L10 TiGa (P4/mmm); MACE-MPA-0 (machine-learned potential); isotropic shear modulus μ (Hill approximation): 71.30 GPa; Young's modulus E in the Hill approximation: 179.1 GPa; elastic constant C11: 208.0 GPa; elastic constant C12: 52.73 GPa; elastic constant C13: 99.15 GPa; elastic constant C33: 184.4 GPa
Cs3Br2Cl (P-3m1); DFT-PBEsol; isotropic shear modulus μ (Hill approximation): 9.50 GPa; Young's modulus E in the Hill approximation: 23.94 GPa; frequency of the highest optical mode at Γ in the computed cell: 91.90 cm^-1; ΔE_mix vs. Pm-3m CsCl and Pm-3m CsBr: 5.867 meV atom⁻¹; Hill-averaged Poisson ratio: 0.260; aggregate compressional wave velocity V_P: 2.562 km s⁻¹
LiAu3 (Pm-3m); PET-OMAD-S (machine-learned potential); isotropic shear modulus μ (Hill approximation): 41.65 GPa; Young's modulus E in the Hill approximation: 112.0 GPa; elastic constant C11: 161.9 GPa; elastic constant C12: 98.64 GPa; elastic constant C44: 50.07 GPa; Hill-averaged Poisson ratio: 0.344
L21 YCu2In; PET-OMAD-S (machine-learned potential); isotropic shear modulus μ (Hill approximation): 36.76 GPa; Young's modulus E in the Hill approximation: 97.12 GPa; elastic constant C11: 128.1 GPa; elastic constant C12: 71.53 GPa; elastic constant C44: 43.81 GPa; Hill-averaged Poisson ratio: 0.321
AlB3As4 (P-43m); DFT-PBEsol; isotropic shear modulus μ (Hill approximation): 82.75 GPa; Young's modulus E in the Hill approximation: 199.6 GPa; frequency of the highest optical mode at Γ in the computed cell: 633.4 cm^-1; ΔE_mix vs. F-43m AlAs and F-43m BAs: 212.5 meV atom⁻¹; Hill-averaged Poisson ratio: 0.206; empirical Vickers hardness estimate: 12.50 GPa
c-BAs; DFT-PBEsol; isotropic shear modulus μ (Hill approximation): 128.0 GPa; Young's modulus E in the Hill approximation: 294.6 GPa; elastic constant C11: 277.0 GPa; elastic constant C12: 72.86 GPa; elastic constant C44: 148.8 GPa; vs lab value: shear modulus = 128 GPa (cubic), Young's modulus = 388 GPa (cubic, single crystal), C11 = 291 GPa (single crystal, 295 K, picosecond interferometry), C12 = 79.5 GPa (cubic, single crystal, 298 K), C44 = 173 GPa (single crystal, 295 K, picosecond interferometry)
ZnTe, at 3 GPa; DFT-PBEsol; isotropic shear modulus μ (Hill approximation): 24.28 GPa; Young's modulus E in the Hill approximation: 64.82 GPa; elastic constant C11: 85.64 GPa; elastic constant C12: 55.13 GPa; elastic constant C44: 33.17 GPa; vs lab value: ZnTe (F-43m): Young's modulus = 61 GPa (literature aggregate value); ZnTe (F-43m) at ambient pressure: shear modulus = 23.5 GPa; ZnTe (cubic, F-43m) at ambient pressure: C11 = 71.3 GPa, C12 = 40.7 GPa, C44 = 31.2 GPa
pyrite-type RuSe2, at 3 GPa; DFT-PBEsol; isotropic shear modulus μ (Hill approximation): 106.5 GPa; Young's modulus E in the Hill approximation: 265.9 GPa; elastic constant C11: 369.4 GPa; elastic constant C12: 79.28 GPa; elastic constant C44: 86.47 GPa
TiMoN2 (P63/mmc); PET-OMat-S (machine-learned potential); isotropic shear modulus μ (Hill approximation): 204.2 GPa; Young's modulus E in the Hill approximation: 500.6 GPa; elastic constant C11: 519.8 GPa; elastic constant C12: 154.6 GPa; elastic constant C13: 177.3 GPa; elastic constant C33: 716.5 GPa
TaNbC2 (P-6m2); PET-OMat-S (machine-learned potential); isotropic shear modulus μ (Hill approximation): 57.10 GPa; Young's modulus E in the Hill approximation: 158.1 GPa; elastic constant C11: 281.9 GPa; elastic constant C12: 261.9 GPa; elastic constant C13: 107.5 GPa; elastic constant C33: 545.7 GPa
Al2SbP (P-4m2); DFT-PBE; isotropic shear modulus μ (Hill approximation): 36.51 GPa; Young's modulus E in the Hill approximation: 91.77 GPa; frequency of the highest optical mode at Γ in the computed cell: 372.7 cm^-1; ΔE_mix vs. F-43m AlSb and F-43m AlP: 74.38 meV atom⁻¹; Hill-averaged Poisson ratio: 0.257; aggregate compressional wave velocity V_P: 5.714 km s⁻¹
cubic Rb2Se; DFT-PBEsol; isotropic shear modulus μ (Hill approximation): 7.03 GPa; Young's modulus E in the Hill approximation: 18.31 GPa; elastic constant C11: 26.74 GPa; elastic constant C12: 9.80 GPa; elastic constant C44: 6.21 GPa
Ca2N (R-3m); PET-OMAD-S (machine-learned potential); isotropic shear modulus μ (Hill approximation): 12.26 GPa; Young's modulus E in the Hill approximation: 30.14 GPa; elastic constant C11: 100.8 GPa; elastic constant C12: 26.45 GPa; elastic constant C13: -0.83 GPa; elastic constant C33: 9.58 GPa
BaCl2 (Fm-3m), in the SrCl2 lattice; PBE+D3(BJ); isotropic shear modulus μ (Hill approximation): 14.02 GPa; Young's modulus E in the Hill approximation: 38.90 GPa; elastic constant C11: 83.09 GPa; elastic constant C12: 45.00 GPa; elastic constant C44: 11.40 GPa
GaAlN2 (P4/mmm), under biaxial strain of +1.2% in the (001) plane; DFT-PBEsol; isotropic shear modulus μ (Hill approximation): 176.8 GPa; Young's modulus E in the Hill approximation: 423.8 GPa; elastic constant C11: 497.6 GPa; elastic constant C12: 8.52 GPa; elastic constant C13: 170.6 GPa
layered LiRhO2 (R-3m), +1.6% uniaxial strain along [11-20]; DFT-PBEsol; isotropic shear modulus μ (Hill approximation): 50.79 GPa; Young's modulus E in the Hill approximation: 134.5 GPa; E_strained − E_unstrained: 1.362 meV atom⁻¹; uniaxial stress σ (positive in tension): 3.082 GPa; Hill-averaged Poisson ratio: 0.324
PdPt3 (Pm-3m); SevenNet-l3i5 (machine-learned potential); isotropic shear modulus μ (Hill approximation): 58.82 GPa; Young's modulus E in the Hill approximation: 162.2 GPa; frequency of the highest optical mode at Γ in the computed cell: 170.3 cm^-1; mixing enthalpy (reference states: Pd and Pt, both in space group Fm-3m): -28.38 meV atom⁻¹; Hill-averaged Poisson ratio: 0.379; aggregate compressional wave velocity V_P: 4.052 km s⁻¹
B2 CoAl (Pm-3m), at 6 GPa; PET-OMAD-S (machine-learned potential); isotropic shear modulus μ (Hill approximation): 126.5 GPa; Young's modulus E in the Hill approximation: 315.1 GPa; elastic constant C11: 324.7 GPa; elastic constant C12: 147.3 GPa; elastic constant C44: 160.4 GPa; Hill-averaged Poisson ratio: 0.246; vs lab value: CoAl (B2, Pm-3m) at ambient pressure: Young's modulus = 294 GPa
ZrScNi4Si4 (Cmmm); PET-OMAD-S (machine-learned potential); isotropic shear modulus μ (Hill approximation): 64.34 GPa; Young's modulus E in the Hill approximation: 170.1 GPa; frequency of the highest optical mode at Γ in the computed cell: 488.9 cm^-1; ΔE_mix vs. I4/mmm ScNi2Si2 and I4/mmm ZrNi2Si2: -3.046 meV atom⁻¹; Hill-averaged Poisson ratio: 0.322; aggregate compressional wave velocity V_P: 6.410 km s⁻¹
MgO, at 3 GPa; PET-OMAD-S (machine-learned potential); isotropic shear modulus μ (Hill approximation): 132.7 GPa; Young's modulus E in the Hill approximation: 317.4 GPa; elastic constant C11: 320.5 GPa; elastic constant C12: 100.3 GPa; elastic constant C44: 150.4 GPa; Hill-averaged Poisson ratio: 0.196; vs lab value: MgO (Fm-3m) at ambient pressure: C12 = 95.36 GPa, C44 = 154.6 GPa (single crystal, 298 K); MgO (cubic, Fm-3m) at ambient pressure: Young's modulus = 320 GPa, Poisson's ratio = 0.18; MgO (periclase, Fm-3m) at ambient pressure: shear modulus = 130 GPa (298 K); MgO (rock-salt, Fm-3m) at ambient pressure: C11 = 289.2 GPa (single crystal, 293 K)
RbW3 (Fm-3m); DFT-PBEsol; isotropic shear modulus μ (Hill approximation): 49.16 GPa; Young's modulus E in the Hill approximation: 134.5 GPa; frequency of the highest optical mode at Γ in the computed cell: 161.0 cm^-1; Hill-averaged Poisson ratio: 0.368; aggregate compressional wave velocity V_P: 3.977 km s⁻¹; polycrystalline shear wave velocity: 1.818 km s⁻¹
KNaTe (P4/nmm); DFT-PBEsol; isotropic shear modulus μ (Hill approximation): 9.80 GPa; Young's modulus E in the Hill approximation: 24.86 GPa; elastic constant C11: 33.23 GPa; elastic constant C12: 6.31 GPa; elastic constant C13: 13.17 GPa
Ti2RuCu (P4/mmm); SevenNet-l3i5 (machine-learned potential); isotropic shear modulus μ (Hill approximation): 48.16 GPa; Young's modulus E in the Hill approximation: 131.9 GPa; elastic constant C11: 230.1 GPa; elastic constant C12: 142.3 GPa; elastic constant C13: 148.0 GPa; elastic constant C33: 188.8 GPa
BeZnS2 (P3m1), under biaxial strain of -3% in the (0001) plane; DFT-PBEsol; isotropic shear modulus μ (Hill approximation): 46.87 GPa; Young's modulus E in the Hill approximation: 121.8 GPa; elastic constant C11: 164.6 GPa; elastic constant C12: 72.23 GPa; elastic constant C13: 55.35 GPa